{"formula": "LiLuNiSn", "sg": "F-43m", "case": "+2% biaxial strain in the (001) plane", "xc": "LDA", "wavenumber of the lowest-lying optical phonon at the Brillouin zone centre (negative if imaginary) [cm^-1]": 141.2}
{"formula": "B5PAs2Sb2", "sg": "Imm2, #44", "xc": "PET-OMat-S (machine-learned potential)", "wavenumber of the lowest-lying optical phonon at the Brillouin zone centre (negative if imaginary) [cm^-1]": 108.7, "Tr(κ_L)/3 at 300 K [W m⁻¹ K⁻¹]": 140.3, "average κ_L at 300 K (isotopically pure) [W m⁻¹ K⁻¹]": 162.8}
{"formula": "HfCuAl2", "sg": "P4/mmm", "xc": "HSE06", "wavenumber of the lowest-lying optical phonon at the Brillouin zone centre (negative if imaginary) [cm^-1]": 106.6}
{"formula": "AgIn2AsS2", "sg": "I-4m2, #119", "xc": "SOGGA11", "wavenumber of the lowest-lying optical phonon at the Brillouin zone centre (negative if imaginary) [cm^-1]": 39.20}
{"formula": "Zn4InGaO7", "sg": "P63/mmc, #194", "xc": "PBEsol", "wavenumber of the lowest-lying optical phonon at the Brillouin zone centre (negative if imaginary) [cm^-1]": 25.09}
{"formula": "Al3P2As", "sg": "Pmn21, #31", "xc": "GFN1-xTB (tight binding)", "wavenumber of the lowest-lying optical phonon at the Brillouin zone centre (negative if imaginary) [cm^-1]": 59.53}
{"formula": "Cu3Au-type ZnPt3", "case": "on the lattice of MnPt3", "xc": "PBEsol", "wavenumber of the lowest-lying optical phonon at the Brillouin zone centre (negative if imaginary) [cm^-1]": 112.2}
{"formula": "SnZn4Se5", "sg": "Imm2, #44", "case": "+1% biaxial strain in the (001) plane", "xc": "r2SCAN", "wavenumber of the lowest-lying optical phonon at the Brillouin zone centre (negative if imaginary) [cm^-1]": 25.79, "orientationally averaged electronic relative permittivity ε_r,∞": 7.418, "direction-averaged n(0)": 2.724}
{"formula": "AlB4N5", "sg": "R3m", "xc": "PBEsol", "wavenumber of the lowest-lying optical phonon at the Brillouin zone centre (negative if imaginary) [cm^-1]": 173.6, "orientationally averaged electronic relative permittivity ε_r,∞": 4.834, "Tr(κ_L)/3 at 300 K [W m⁻¹ K⁻¹]": 202.1, "in-plane (⊥ c) lattice thermal conductivity at 300 K [W m⁻¹ K⁻¹]": 264.9, "average κ_L at 300 K (isotopically pure) [W m⁻¹ K⁻¹]": 244.9, "direction-averaged n(0)": 2.199}
{"formula": "CoAuAgIn2", "sg": "P3m1, #156", "xc": "PBEsol", "wavenumber of the lowest-lying optical phonon at the Brillouin zone centre (negative if imaginary) [cm^-1]": 62.47}
{"formula": "Pt2Cu5Ni", "sg": "I4/mmm, #139", "case": "+2% biaxial strain in the (100) plane", "xc": "PET-OMAD-S (machine-learned potential)", "wavenumber of the lowest-lying optical phonon at the Brillouin zone centre (negative if imaginary) [cm^-1]": 50.72}
{"formula": "aluminum niobate (AlNbO4)", "sg": "F-43m, #216", "case": "at 4 GPa", "xc": "PBEsol", "wavenumber of the lowest-lying optical phonon at the Brillouin zone centre (negative if imaginary) [cm^-1]": -104.5, "orientationally averaged electronic relative permittivity ε_r,∞": 2.314, "direction-averaged n(0)": 1.521, "Δn (n_e − n_o)": 0.000}
{"formula": "InAlP2", "sg": "R3m, #160", "case": "+2% biaxial strain in the (11-20) plane", "xc": "r2SCAN", "wavenumber of the lowest-lying optical phonon at the Brillouin zone centre (negative if imaginary) [cm^-1]": 50.72, "orientationally averaged electronic relative permittivity ε_r,∞": 8.467, "direction-averaged n(0)": 2.910, "measured": "InAlP2 (alloy, F-43m): refractive index = 2.9251 (film, at 1735.21 nm, spectroscopic ellipsometry at 1.735 µm)"}
{"formula": "lutetium sulfide (Lu2S3)", "sg": "Fddd, #70", "xc": "r2SCAN", "wavenumber of the lowest-lying optical phonon at the Brillouin zone centre (negative if imaginary) [cm^-1]": 44.31, "orientationally averaged electronic relative permittivity ε_r,∞": 5.703, "direction-averaged n(0)": 2.388}
{"formula": "RbBiIn2Cl6", "sg": "R3, #146", "xc": "PBEsol", "wavenumber of the lowest-lying optical phonon at the Brillouin zone centre (negative if imaginary) [cm^-1]": 38.47, "orientationally averaged electronic relative permittivity ε_r,∞": 3.632, "direction-averaged n(0)": 1.906}
{"formula": "Mo6B3C", "sg": "Amm2, #38", "case": "-1.5% biaxial strain in the (001) plane", "xc": "PBEsol", "wavenumber of the lowest-lying optical phonon at the Brillouin zone centre (negative if imaginary) [cm^-1]": 132.9}